* cupric nitrate (I41/a, no. 88): r²SCAN+U cell volume per atom 17.0 Å3/atom [observed: Cu(NO3)2 (Pmn21): volume = 12.92 Å³/atom (diffraction)]
* Ca16AuTi15O48 (P-1): r²SCANh cell volume per atom 11.1 Å3/atom
* InLa4RbTe4 (C2/m, no. 12): r²SCAN+rVV10 cell volume per atom 36.7 Å3/atom
* SnTi5Ag12S18 (P21, no. 4): r²SCAN+rVV10 cell volume per atom 18.9 Å3/atom